Computed values

[rev-vdW-DF2] Hf2ZrSe4Te2 (No. 156), +2% biaxial strain in the (0001) plane: DOS near EF (about ±0.2 eV) = 0.215 states/eV per atom, total energy per atom referenced to zero strain = 7.650 meV atom⁻¹, mean biaxial stress (tension positive) = 2.174 GPa
[DFT (PBE)] CSi2O6 (No. 21): lowest zone-centre optic mode frequency (negative when imaginary) = -141.1 cm⁻¹
[DFT (PBE)] GaAlO3 (No. 8), -1% biaxial strain in the (010) plane: largest O–ligand distance in the first coordination shell = 2.108 angstrom, lattice strain perpendicular to the (010) planes = 0.542 %
[HSE06 hybrid DFT] MoTiTe4 (No. 123), +1.5% biaxial strain in the (001) plane, other dimensions held: computed band gap Eg = 0.00 eV
[Stillinger-Weber (force field)] ordered Cd0.5Zn0.5S (No. 160), -2.4% uniaxial strain along [0001]: total energy per atom referenced to zero strain = 4.754 meV atom⁻¹, applied uniaxial stress (σ > 0 for tension) = -2.911 GPa
[DFT (PBE)] LuFe2 (No. 227): DOS near EF (about ±0.2 eV) = 0.864 states/eV per atom, degree of spin polarisation around EF = 20.30 %, maximum spin magnetic moment on a single atom = 1.702 μ_B; vs lab value: ordered moment = 1.67 μB (for Fe, polarized neutron scattering)
[HSE06 hybrid DFT] CuAu-ordered AlGaAs2 (P-4m2), +1.5% biaxial strain in the (110) plane: computed band gap Eg = 1.49 eV
[PET-OMat-S (machine-learned potential)] Cu4CdMgSn2S8 (P-42m): formation energy from the elements = -0.52 eV/atom
[DFT (PBE)] Ta2NbN3 (P-6m2), -1.6% uniaxial strain along [1-100]: average transverse strain = 0.345 %
[PBE+D3(BJ)] ordered InGa0.5Al0.5O3 (No. 187), +3.6% biaxial strain in the (0001) plane, other dimensions held: computed band gap Eg = 1.05 eV
[r2SCAN+D3(BJ)] Sb2O3 (Fd-3m): lowest zone-centre optic mode frequency (negative when imaginary) = 62.11 cm⁻¹
[DFT-LDA] rubidium calcium fluoride (No. 221): bulk modulus B0 = 64 GPa; vs lab value: bulk modulus = 50.33 GPa (cubic perovskite, 298 K, adiabatic, from single-crystal elastic constants, ultrasonic pulse)
[DFT-LDA] WReS4 (No. 187): DOS near EF (about ±0.2 eV) = 0.608 states/eV per atom, maximum spin magnetic moment on a single atom = 0.000 μ_B
[GW (G0W0 from PBE)] 4H-silicon carbide (No. 186), +0.75% biaxial strain in the (0001) plane: computed band gap Eg = 3.06 eV; vs lab value: unstrained SiC (4H, P63mc): band gap = 3.2 eV (indirect)
[DFT (PBE)] Al2NP (No. 160), -2.25% uniaxial strain along [0001]: total energy per atom referenced to zero strain = 6.072 meV atom⁻¹, applied uniaxial stress (σ > 0 for tension) = -5.490 GPa
[optB88-vdW] HfSSe, atomically thin sheet: valence band maximum below the vacuum level = 6.05 eV
[GLLB-SC] cotunnite (lead chloride) (No. 62) (remark: doubtful): electron effective mass m* = 0.91 m_0
[SevenNet-0 (machine-learned potential)] Ta2VC3 (No. 71): average volume per atom = 10.6 Å3/atom
[HSE06 hybrid DFT] ordered W0.5Mo0.5Te2 (No. 187): computed band gap Eg = 1.11 eV
[PET-OMat-S (machine-learned potential)] ordered GaP0.25As0.5Sb0.25 (No. 25): lowest zone-centre optic mode frequency (negative when imaginary) = 57.63 cm⁻¹
[rigid-ion Morse (force field)] Ba3Ti2SnO9 (No. 123): average volume per atom = 13.2 Å3/atom
[SCAN] BaFe2TiO6 (No. 146) (remark: doubtful): electron effective mass m* = 4.92 m_0
[DFT (PBEsol)] niobium nitride (No. 109): computed band gap Eg = 0.29 eV; vs lab value: NbN (Fm-3m): band gap = 0 eV (a metal, no gap)
[PBE+D3(BJ)] ordered In0.5Ga0.5Se0.75Te0.25 (No. 156) (remark: doubtful): polycrystalline shear modulus in the Voigt-Reuss-Hill approximation = 13.01 GPa, Young's modulus (Voigt–Reuss–Hill average) = 33.73 GPa, elastic constant C11 = 59.11 GPa, elastic constant C12 = 29.70 GPa, elastic constant C13 = 11.23 GPa, elastic constant C33 = 38.55 GPa
[DFT (PBE)] ordered Hf0.2Ti0.8N (No. 166), +1.5% uniaxial strain along [11-20]: unit-cell edge length a = 3.062 angstrom, unit-cell edge length c = 37.07 angstrom, D_calc = 7.219 g/cm³, average nearest-neighbor distance ⟨dNN⟩ = 2.143 angstrom, distance from nitrogen to the closest atom in its first coordination shell = 2.128 angstrom, largest N–ligand distance in the first coordination shell = 2.225 angstrom
[MS2] NiCuAl3 (No. 156), +3.6% shear strain between [1-100] and [0001]: computed band gap Eg = 0.00 eV
[DFT (PBEsol)] Sr4SeS3 (Pm-3m): static εr = 11.9
[DFT (PBE)] ordered W0.25Mo0.75O3 (No. 6), +1.8% shear strain between [100] and [001]: computed band gap Eg = 1.35 eV
[MACE-MPA-0 (machine-learned potential)] CeYNi6B4 (P6/mmm): formation energy from the elements = -0.44 eV/atom
[PBE+D3(BJ)] NbW3S3Se5 (No. 8), -0.5% uniaxial strain along [001]: average volume per atom = 19.2 Å3/atom
[r2SCAN meta-GGA] TiTaC2 (No. 123): elastic constant C13 = 125.2 GPa, elastic constant C33 = 671.0 GPa, elastic constant C44 = 210.6 GPa, polycrystalline Poisson's ratio ν (Hill average) = 0.200, longitudinal wave velocity of the polycrystalline aggregate = 7.892 km s⁻¹, polycrystalline shear wave velocity = 4.833 km s⁻¹
[GFN1-xTB (tight binding)] ordered WS0.5Se1.5 (No. 156), -3.6% biaxial strain in the (0001) plane (remark: doubtful: it relaxed to a cell whose proportions differ from the given one's by over 8%): electron effective mass m* = 0.43 m_0